Computed values

Cs4Mg2Zn2As3P in Fmm2
functional: DFT-PBEsol
remark: without LO-TO splitting
top zone-centre optical mode: 298 1/cm

Zn2GeSiN4 in #82
functional: DD-RSH-CAM
theoretical Eg (direct): 4.706 eV

SrPb2SnTe4 in P4/mmm
functional: optB88-vdW
conduction-band effective mass: 0.14 m_0

Sr2ScAuO6 in #225
functional: DFT-r2SCAN
total (electronic + ionic) dielectric constant: 27.9

Rb3NbSe4 in #217
functional: DFT (LDA)
conduction-band effective mass: 0.81 m_0

zinc blende MgTe
functional: DFT-r2SCAN
Hill-averaged shear modulus GH: 13.77 GPa
Young's modulus E in the Hill approximation: 36.86 GPa
elastic stiffness coefficient c11: 48.92 GPa
elastic stiffness coefficient c12: 32.40 GPa
elastic stiffness coefficient c44: 19.40 GPa
polycrystalline Poisson's ratio ν (Hill average): 0.338

BeHgZnS3 in Imm2
functional: PET-OMAD-S (machine-learned potential)
mean phonon thermal conductivity κph at a temperature of 300 K: 4.066 W m-1 K-1
average lattice thermal conductivity of the isotopically pure crystal at 300 K: 4.174 W m-1 K-1

Ta4TiN5 in P-6m2
functional: SevenNet-l3i5 (machine-learned potential)
compression modulus: 315 GPa

CsIrS2 in #164
functional: r2SCAN+SOC
ΔEf: -0.81 eV per atom

Zr2PdN in #160
functional: BLYP
mean atomic volume: 16.5 Å3/atom

In4AlGaN6 in #6
functional: GFN1-xTB (tight binding)
Hill-averaged shear modulus GH: 35.64 GPa
Young's modulus E in the Hill approximation: 93.52 GPa
largest normal-mode wavenumber at the simulation cell's Brillouin-zone center: 483.0 1/cm
polycrystalline Poisson's ratio ν (Hill average): 0.312
Vickers hardness predicted by an empirical model: 5.382 GPa
longitudinal wave velocity of the polycrystalline aggregate: 4.783 km/s

GeSi7C2 in #160
functional: DFT-PBEsol
mean atomic volume: 16.2 Å3/atom

PbO in Pnma, at 1 GPa
functional: r2SCAN+rVV10
lowest zone-center optical phonon frequency (negative if imaginary): 18.23 1/cm

Bi3Sb2Se in P-3m1, on the lattice of Bi3Sb2Te
functional: HSEsol
D(E) averaged from about 0.2 eV below to about 0.2 eV above EF: 0.578 states/eV per atom

chalcopyrite MgSiP2, uniaxial strain ε = -1.5% along [001]
functional: DFT-PBEsol
mean atomic volume: 20.6 Å3/atom
measured: unstrained MgSiP2 (I-42d): volume = 20.65 Å³/atom (diffraction)

TlSe-type TlInTe2, pressure: 3 GPa
functional: PET-OMAD-S (machine-learned potential)
mean atomic volume: 28.6 Å3/atom
measured: TlInTe2 (I4/mcm) at ambient pressure: volume = 32.28 Å³/atom (diffraction)

RuRh2Pt in #123
functional: DFT-r2SCAN
D(E) averaged from about 0.2 eV below to about 0.2 eV above EF: 0.964 states/eV per atom
average Fermi velocity: 5.212 10⁵ m/s
ħω_p (directional average): 7.758 eV
ωp (basal plane): 8.202 eV
bare c-axis plasma frequency ωp,c: 6.782 eV
directionally averaged resistivity–mean free path product: 5.095 10⁻¹⁶ Ω m²

InAl2AsSb2 in #156
functional: MACE-MPA-0 (machine-learned potential)
elastic stiffness coefficient c44: 19.27 GPa
polycrystalline Poisson's ratio ν (Hill average): 0.305
Vickers hardness predicted by an empirical model: 3.307 GPa
longitudinal wave velocity of the polycrystalline aggregate: 4.139 km/s
polycrystalline transverse sound velocity: 2.192 km/s
Debye temperature (elastic): 235.8 K

NiInCu2 in I-4m2
functional: MACE-MPA-0 (machine-learned potential)
lowest zone-center optical phonon frequency (negative if imaginary): 114.3 1/cm

HfZrTiS6 in #149
functional: HSE06+D3(BJ)
ΔEf: -1.76 eV per atom

CsNaCdSe2 in I-4m2
functional: DFT-PBEsol
Debye temperature (elastic): 169.9 K

Cs2Ag2HfS4 in #21
functional: DFT-r2SCAN
hole effective mass (harmonic mean over directions): 0.919 m_0
largest normal-mode wavenumber at the simulation cell's Brillouin-zone center: 368.3 1/cm

AuCu2VSe4 in #111
functional: PET-MAD-S 1.6 (machine-learned potential)
ΔEf: -0.48 eV per atom

Al5PAs4 in #119
functional: DFT-HSE06
theoretical VBM–CBM gap: 2.11 eV